Simulation summary

ordered Sn0.5Ge0.25Si0.25 (space group P3m1), (0001) biaxial strain, ε = +1.5% | DFT (LDA) | energy relative to the unstrained cell: 5.364 meV/atom | mean in-plane stress, positive in tension: 2.064 GPa
Ta2NbN3 (space group R32) | DFT-r2SCAN | elastic constant C44: 242.8 GPa | Poisson's ratio (Hill average): 0.212 | longitudinal speed of sound in a polycrystal: 7.331 km/s | transverse speed of sound in a polycrystal: 4.433 km/s | elastic Debye temperature: 660.0 K
ScCoNiO4 (space group Pmc21) | DFT-r2SCAN | magnetic moment: 0.57 μB/atom
ZnAl2Se4 (space group I-4), -2% uniaxial strain along [001] | DFT (LDA) | electron effective mass: 0.17 m_e
Sc4Ga3BN8 (space group Pm) | DFT-PBE | density: 4.294 g/cm³ | mean distance to the nearest neighbour: 1.910 Å | lattice constant a: 5.806 Å | lattice constant b: 3.337 Å | lattice constant c: 10.22 Å | β of the conventional cell: 90.02 °
BaMg4Si3 (space group P4/mmm) | DFT-PBE | lattice constant a: 4.622 Å | lattice constant c: 8.604 Å | density: 2.881 g/cm³ | mean distance to the nearest neighbour: 2.776 Å [experiment: a = 4.612 Å]
ordered Sn0.25Ge0.375Si0.375 (space group Cm), uniaxial [100] strain of +2%, laterally clamped | DFT-PBEsol (remark: doubtful: the gap is so narrow that the bands may be crossed or inverted) | calculated smallest direct gap: 0.141 eV
rock-salt AgCl (space group Fm-3m), +1.5% uniaxial strain along [110], other dimensions held | DFT-PBEsol | static dielectric constant: 13.0 [experiment: unstrained AgCl (Fm-3m): static permittivity = 11.15 (298 K)]